{"compound": "K4CsBr5", "space_group": "P4/nmm, no. 129", "method": "r2SCAN+rVV10", "net magnetization [μB/atom]": 0.00}
{"compound": "La2Nb2As2O3", "space_group": "I4/mmm", "method": "DFT (r2SCAN)", "net magnetization [μB/atom]": 0.00}
{"compound": "HgTaOF4", "space_group": "C2", "method": "r2SCAN+rVV10", "theoretical density [g cm⁻³]": 7.83, "cohesive energy (E_coh) [eV atom⁻¹]": 5.05}
{"compound": "MoMg2B5", "space_group": "Amm2, no. 38", "system": "non-spin-polarized", "method": "DFT (r2SCAN)", "G-modulus [GPa]": 90, "modulus of elasticity [GPa]": 227}
{"compound": "Ba2LuTaO6", "space_group": "Fm-3m", "system": "species: SiO2, start: crystal", "method": "DFT (r2SCAN)", "energy given off on taking up solid SiO2 [eV per formula unit of SiO₂]": 0.35, "relative mass taken up as SiO2 in the first step [%]": 14.5}
{"compound": "AgNbSe2", "space_group": "P-6m2", "method": "r2SCAN+rVV10", "enthalpy of formation [eV atom⁻¹]": -0.69}
{"compound": "Y2(CN2)3 (yttrium carbodiimide)", "space_group": "C2/m, no. 12", "method": "DFT-PBE", "atomic volume [Å³/atom]": 13.0}
{"compound": "AlGdSi", "space_group": "P-6m2, no. 187", "method": "DFT (r2SCAN)", "atomic volume [Å³/atom]": 20.4}
{"compound": "AlNaSi2O6", "space_group": "P-4, no. 81", "method": "DFT (r2SCAN)", "theoretical density [g cm⁻³]": 2.36, "formation energy with respect to competing phases [meV per atom]": 67, "cohesive energy (E_coh) [eV atom⁻¹]": 6.04, "measured": "AlNaSi2O6 (jadeite, C2/c): density = 3.4 g/cm³ (specific gravity of mineral)"}
{"compound": "SnLi4O4", "space_group": "C2/m, no. 12", "method": "DFT (r2SCAN)", "net magnetization [μB/atom]": 0.00}
{"compound": "CsTlCl3", "space_group": "R-3", "method": "r2SCAN+rVV10", "atomic volume [Å³/atom]": 33.5}
{"compound": "AuRbO2", "space_group": "C2/c, no. 15", "method": "r2SCANh", "atomic volume [Å³/atom]": 22.1, "measured": "AuRbO2 (Cmcm): volume = 20.89 Å³/atom (diffraction)"}